We ran PBE on PbZrO3 (space group Amm2) (+1% uniaxial strain along [010]) and found that its calculated lowest direct bandgap is 2.928 eV.
We ran PBE+U on CaVF5 (space group C2/c) and found that its magnetic moment per atom is 0.00 Bohr magnetons per atom.
We ran PBEsol on YNi2B2C (space group I4/mmm) and found that its ρ × λ parallel to the c axis is 13.01 10⁻¹⁶ Ω m².
We ran PBE on K2AgCoF6 (space group Fm-3m) (+1% biaxial strain in the (001) plane) and found that its volume per atom is 15.9 Å³ per atom.
We ran PBE on LuF3 (space group P-3m1) (-1.2% biaxial strain in the (0001) plane) and found that its lowest zone-centre optic mode frequency (negative when imaginary) is 150.2 1/cm, its mean electronic dielectric constant ε_∞ is 2.377, its long-wavelength refractive index n_∞ averaged over polarisation directions is 1.542 and its signed birefringence (n_ε − n_ω) is 0.003. In the lab, unstrained LuF3 (Pnma) shows an electronic permittivity of 2.453 (along c, 295 K, polarized infrared reflectance) and a refractive index of 1.525 (at 589 nm, only one index listed).
We ran LDA on ScAlO3 (space group R-3) and found that its formation energy from the elements is -3.67 eV per atom.
We ran r2SCANh on h-BN (space group P63/mmc) (+2.4% biaxial strain in the (0001) plane, other dimensions held) and found that its calculated lowest direct bandgap is 4.668 eV. As measured, BN (hexagonal (h-BN), P63/mmc) has a smallest direct gap of 6.45 eV (film, doped, 300 K, photocurrent excitation spectroscopy).
When a sheet of PbHgSe2 is calculated with GLLB-SC, the electron band mass is 0.07 m₀.